Formula & Symmetry & System & Theory & Remark & Result & expt. \\
\hline
BaAl2HfO6 & P4/mmm & - & DFT-PBEsol & doubtful & hole mass (harmonic mean over directions) 2.173 m_e & - \\
ScGaS2Se & P2/m & - & PET-OMat-S (machine-learned potential) & - & lowest optical phonon at the zone centre (negative if imaginary) 64.17 cm⁻¹ & - \\
Pb2HgI6 & P3m1 & - & DFT (LDA) & - & hole mass (harmonic mean over directions) 0.693 m_e & - \\
CaF2-type nickel disilicide & - & (001) plane strained biaxially by +2.4% & DFT-PBE & - & density 4.639 g/cm³; mean distance to the nearest neighbour 2.374 Å; shortest distance from Si to its first shell of neighbours 2.374 Å; longest distance from Si to its first shell of neighbours 2.374 Å; strain normal to the (001) plane -3.147 % & unstrained NiSi2 (cubic, Fm-3m): density = 4.89 g/cm³ \\
TiRuNiIr & P4mm & lattice fixed to that of TiRuNiAl & DFT-PBEsol & - & mean distance to the nearest neighbour 2.522 Å; mean distance from the Ir site to its 14 nearest neighbours 2.772 Å & - \\
BaSrMn2O6 & P-6m2 & +2.4% [1-100] uniaxial strain & DFT (LDA) & not the ground state & largest spin moment on one atom 2.348 μB & - \\
HfVCl8 & P2 & - & PBE+D3(BJ) & - & volume 25.6 Å³/atom & - \\
SnPtTe4 & P-3m1 & - & DFT-PBE & - & density of states within about 0.2 eV of the Fermi level 0.465 states/eV per atom & - \\
SnGe2C3 & Cm & - & revPBE & - & hole mass (harmonic mean over directions) 0.321 m_e & - \\
CsInCl2 & Cmcm & lattice fixed to that of CsNaCl2 & DFT-PBEsol & - & mean electron mass 0.66 m_e & - \\
InB5N4P2 & Amm2 & - & r²SCAN+D3(BJ) & doubtful: it includes the strain energy of another functional's geometry & energy of formation -0.08 eV/atom & - \\
half-Heusler TiPtSn & - & - & PBE0 & - & calculated smallest direct gap 2.823 eV & - \\
MoOs2Al & Fm-3m & - & DFT-PBEsol & - & density 14.78 g/cm³; mean distance to the nearest neighbour 2.638 Å; lattice constant a 6.093 Å; mean distance from the Mo site to its 8 nearest neighbours 2.638 Å & - \\
Sc3BN4 & P3m1 & - & DFT (LDA) & - & volume 12.0 Å³/atom & - \\
Zr2SSe2Te & - & sheet, -1% biaxial strain in its plane & DFT-PBEsol & doubtful & work function 5.09 eV & - \\
titania (TiO2) & P6_222 & - & DFT-PBE & - & calculated band gap 3.40 eV & TiO2 (tetragonal): band gap = 3.1 eV \\
L12 TaRh3 & Pm-3m & - & DFT-PBE & - & volume 14.7 Å³/atom & volume = 14.38 Å³/atom (diffraction) \\
RuCo2NiSi8 & Cmmm & - & PET-OMat-S (machine-learned potential) & - & volume 13.6 Å³/atom & - \\
perovskite MgCNi3 & - & - & DFT (r2SCAN) & - & lowest optical phonon at the zone centre (negative if imaginary) 133.1 cm⁻¹ & - \\
In3GaAl2N6 & Cm & - & revPBE & doubtful: it includes the strain energy of another functional's geometry & energy of formation -0.22 eV/atom & - \\
SnPtSe4 & - & isolated sheet & DFT-PBEsol & - & mean in-plane Young's modulus of the sheet 67.06 N/m & - \\
TiNaTeSe & R3m & at a pressure of 8 GPa & DFT-PBE & - & volume 21.0 Å³/atom & - \\
In4P3As & Amm2 & -1% uniaxial strain along [001] & GFN1-xTB (tight binding) & - & energy relative to the unstrained cell 0.315 meV/atom; uniaxial stress, positive in tension -0.384 GPa & - \\
Ru4GeSi3 & R3 & - & r²SCAN0 & doubtful: the step to a band edge, which was taken from another method's bands, may not hold here & calculated smallest direct gap 1.472 eV & - \\
CoNi2Si6 & I4/mmm & (110) plane strained biaxially by +0.5% & DFT-PBE & - & density of states within about 0.2 eV of the Fermi level 0.166 states/eV per atom; energy relative to the unstrained cell 0.400 meV/atom; mean in-plane stress, positive in tension 0.956 GPa & - \\
rhombohedral barium titanium oxide & - & (0001) plane strained biaxially by -1.5% & DFT-PBEsol & - & volume 12.5 Å³/atom & unstrained BaTiO3 (R3m): volume = 12.84 Å³/atom (diffraction) \\
Ga3PAs2 & Pmm2 & (100) plane strained biaxially by +3% & DFT-PBEsol & doubtful: the gap is so narrow that the bands may be inverted & hole mass (harmonic mean over directions) 0.060 m_e & - \\
tetragonal lanthanum dicarbide & I4/mmm & - & DFT (r2SCAN) & without LO-TO splitting & top optical phonon 1690 cm-1 & - \\
HfTiSi2C4 & P3m1 & - & GW (G₀W₀@PBE) & - & calculated smallest direct gap 1.548 eV & - \\
In7NP6 & Imm2 & - & GFN1-xTB (tight binding) & - & lowest optical phonon at the zone centre (negative if imaginary) 38.37 cm⁻¹ & - \\
NbNO & I4_1md & (001) plane strained biaxially by +3% & GW (G₀W₀@PBE) & - & calculated band gap 1.63 eV & NbNO (P21/c): band gap = 2.1 eV (film) \\
Cd2VAsO7 & C2/m & [100], [010] shear strain component = +3.6% & DFT (LDA) & - & energy relative to the unstrained cell 2.595 meV/atom; shear stress 1.725 GPa & - \\